First-principles data

the RPA on formation and cohesion (on r2SCAN's orbitals) run on F6 Ir1 Na1 (space group R-3, no. 148) finished: cohesive energy by the RPA = 3.42 eV per atom, formation energy by the RPA = -1.85 eV per atom
DFT-r2SCAN run on Al1 Gd3 O6 (space group Cmc21, no. 36) (remark: the magnetic order is undecided) finished: largest atomic moment = 6.86 μB, magnetisation = 0.60 T, lead of parallel spins over the best other order = -3 meV per magnetic atom
r2SCAN+U run on NiV2O6 (space group P-1) finished: volume = 10.9 Å³/atom; vs measured: volume 10.88 Å³/atom (diffraction)
r2SCAN+rVV10 run on Bi5 La8 Pb1 (space group I-4, no. 82) finished: calculated band gap = 0.00 eV
DFT-r2SCAN run on Al5 Mn2 Ta1 (space group I4/mmm, no. 139) finished: formation energy = -0.31 eV/atom
DFT-r2SCAN run on potassium iodide (KI) (space group Fm-3m, no. 225), (311) surface finished: surface energy = 0.21 J/m2; vs measured: KI (Fm-3m): surface energy 0.139 J/m² ((001) face, extrapolated to 0 K, cleavage or contact angle)
r2SCAN+rVV10 run on delta-yttrium(III) sulfide (space group P21/m, no. 11) finished: shear modulus = 34 GPa, Young's modulus = 88 GPa
r2SCAN+rVV10 run on ordered AgI1.5Br0.5 (111) surface (space group P-1, no. 2) finished: surface energy = 0.26 J/m2
DFT-r2SCAN run on Hg1 Na1 O4 P1 (space group Cmcm, no. 63) finished: volume = 12.7 Å³/atom
DFT-HSE06 run on Hg1 Mg1 P4 Sn2 (space group I-4, no. 82) finished: calculated least direct gap = 1.35 eV
DFT-r2SCAN run on tetravanadium heptoxide (V4O7) (space group P-1, no. 2) finished: net magnetic moment = 0.55 μB/atom
OFR2 run on Co3 Fe3 Ga2 (space group Pmmm, no. 47) finished: largest atomic moment = 2.75 μB, magnetisation = 1.41 T, size of the spin polarisation at Fermi level = 20 %, lead of parallel spins over the best other order = 66 meV per magnetic atom
PBEsol+DMFT at 600 K with U = 6.3 eV, no U on the anions and a fixed double counting, paramagnetic run on Mn2 N1 Zn1 (space group Cmcm, no. 63), u: 6.3, double counting: fixed, bands: pbesol, kelvin: 600 finished: paramagnet's gap by DMFT = 0.0 eV, paramagnet's largest lasting local moment along one axis by DMFT = 2.60 μB, largest instantaneous local moment along one axis by DMFT = 3.06 μB
DFT-r2SCAN run on Ba1 Cu3 Ni2 (space group Cmcm, no. 63) finished: shear modulus = 34 GPa, Young's modulus = 91 GPa
r2SCAN, contact part run on Fe1 Mo6 Ta5 (space group Immm, no. 71), element: Fe finished: contact hyperfine field at Fe = 5.0 T
DFT-r2SCAN run on Al1 H1 Na1 P1 (space group P63mc, no. 186) finished: formation energy = -0.59 eV/atom
DFT-r2SCAN run on Co6 Fe1 (space group C2/m, no. 12) finished: net magnetic moment = 2.05 μB/atom
DFT-r2SCAN run on Mn1 P1 Ta1 (space group Pnma, no. 62) finished: volume = 13.2 Å³/atom
DFT-r2SCAN run on beta-boron trioxide finished: electronic permittivity by r2SCAN = 2.89
r2SCAN+rVV10 run on As4 Si1 Te7 (space group P-3m1, no. 164) finished: formation energy = 0.04 eV/atom
r2SCAN+DMFT at 600 K, paramagnetic run on Cu5 O10 V2 (space group P-1, no. 2), double counting: following, bands: r2scan, kelvin: 600 finished: paramagnet's largest lasting local moment along one axis by DMFT = 0.90 μB
DFT-r2SCAN run on TaV5C4 (space group C2/m) finished: formation energy = -0.53 eV/atom
PBEsol+DMFT at 600 K with a fixed double counting, paramagnetic run on YFe4Ge2 (space group Pnnm) finished: paramagnet's gap by DMFT = 0.0 eV, mass enhancement by DMFT = 3.79, electronic heat capacity coefficient γ by DMFT, per formula unit = 150.5 mJ/(mol K²), largest instantaneous local moment along one axis by DMFT = 2.31 μB, paramagnet's largest lasting local moment along one axis by DMFT = 1.72 μB
DFT-r2SCAN run on Eu2Mo2O7 (space group Fd-3m) finished: largest atomic moment = 6.28 μB, magnetisation = 1.31 T, size of the spin polarisation at Fermi level = 100 %, lead of parallel spins over the best other order = 8 meV per magnetic atom